DFT results

Formula; Symmetry; System; Theory; Remark; Result; expt.
rhombohedral ordered Sn0.1Ge0.9; No. 160; substitutional In on the Sn site (InSn), 1-in-4 replacement; DFT-PBEsol; -; substitution energy E_sub 0.21 eV; -
Sn3S2Se4; Cm; sheet, 1 layer; DFT (LDA); doubtful; EA 5.44 eV; -
ε-CoSi; -; substitutional Ge on the Si site (GeSi), 1-in-16 replacement; DFT-PBE; -; theoretical E_LUMO − E_HOMO 0.000 eV; -
(100)-oriented orthorhombic TlCsP2S6 surface; No. 44; slab thickness = 10.6 Å; DFT-PBE; -; ionisation energy 5.53 eV; -
(100)-oriented orthorhombic VMnO4 surface; No. 31; slab thickness = 4.3 Å; DFT-PBE; -; ionisation energy 6.06 eV; -
(110)-oriented MoSi2-type Zr2Cu surface; -; slab thickness = 4.5 Å; MS2; -; mean density of states in a window of roughly ±0.2 eV centred on E_F 1.512 states/eV per atom; -
pyrargyrite Ag3SbS3; -; neutral Sb monovacancy (VSb), 28 atoms/cell; DFT-PBE; -; "average displacement of first-nearest-neighbor atoms away from the defect site -0.038 Å; maximum atomic displacement in the host lattice 0.430 Å"; -
Ag; Fm-3m; (311) surface, 12.5 Å film; DFT (LDA); -; mean density of states in a window of roughly ±0.2 eV centred on E_F 0.264 states/eV per atom; -
monoclinic ordered Si2.5Ge1.5C; No. 5; substitutional P on the Ge site (PGe) (site 1 of 2), 1-in-9 replacement; LAK; doubtful: it includes the strain energy of another functional's geometry; substitution energy E_sub 0.97 eV; -
1T-TaS2; -; -; PBE+D3(BJ); -; average volume per atom 18.5 Å^3/atom; TaS2 (Fmm2): volume 35.06 Å³/atom (diffraction)
monoclinic InNa5Se4; No. 11; -; DFT-PBEsol; -; "crystal density 3.505 g/cc; mean nearest-neighbour distance 2.744 Å; a 6.949 Å; lattice parameter b 9.184 Å; length of lattice vector c 8.101 Å; interaxial angle β in the conventional cell 90.69 °"; -
CuGa2SiN4; P-6m2; Al substituting for Si, 1 in 4; DFT-PBEsol; -; substitution energy E_sub 0.05 eV; -
tetragonal SnHfSr2O6; No. 87; neutral Sr monovacancy (VSr), pure-element reservoirs, 30-atom supercell; MACE-MPA-0+D3(BJ) (machine-learned potential); -; E_form 8.76 eV; -
monoclinic NbTaO5; No. 10; -; DFT (LDA); -; "theoretical max. energy gap near E_F 1.589 eV; theoretical E_LUMO − E_HOMO 1.589 eV"; -
rhombohedral Zr2HfSe6; No. 148; two-dimensional structure, 4-layer stack; DFT-PBE; -; electron effective mass 0.38 m0; -
(110)-oriented chalcopyrite InAgSe2 surface; No. 122; slab thickness = 6.4 Å; rev-vdW-DF2; doubtful: it includes the strain energy of another functional's geometry; specific surface energy 0.40 J m⁻²; -
(110)-oriented tetragonal Sc2YN3 surface; No. 139; slab thickness = 9.3 Å; DFT-HSE06; -; theoretical band gap E_g 1.00 eV; -
FeB-type TiSi; Pnma; (100) surface, 13.1 Å film; DFT-PBEsol; -; mean density of states in a window of roughly ±0.2 eV centred on E_F 0.565 states/eV per atom; -
(11-20)-oriented rhombohedral ZnSiP2 surface; No. 160; slab thickness = 5.7 Å; DFT-PBE; doubtful: it includes the strain energy of another functional's geometry; specific surface energy 0.63 J m⁻²; -
orthorhombic VTiGe4; No. 22; -; DFT-r2SCAN; -; mean density of states in a window of roughly ±0.4 eV centred on E_F 0.443 states/eV per atom; -
Au; -; Ag substitutional (AgAu), 1-in-27 replacement; DFT-PBE; doubtful: it includes the strain energy of another functional's geometry; substitution energy E_sub -0.16 eV; -
wurtzite InN; P63mc; Mg substituting for In, 1 in 18; DFT-PBEsol; -; "a 3.530 Å; length of lattice vector c 5.702 Å; avg. dopant–NN distance (4 neighbors) 2.104 Å; lattice volume change on a per-atom basis -0.912 %"; -
orthorhombic WGeSi; No. 63; -; PET-MAD-S 1.6 (machine-learned potential); without LO-TO splitting; highest Γ-point phonon frequency 373 cm⁻¹; -
(010)-oriented monoclinic AlAgSSe surface; No. 9; slab thickness = 8.3 Å; HSE03; -; theoretical band gap E_g 2.54 eV; -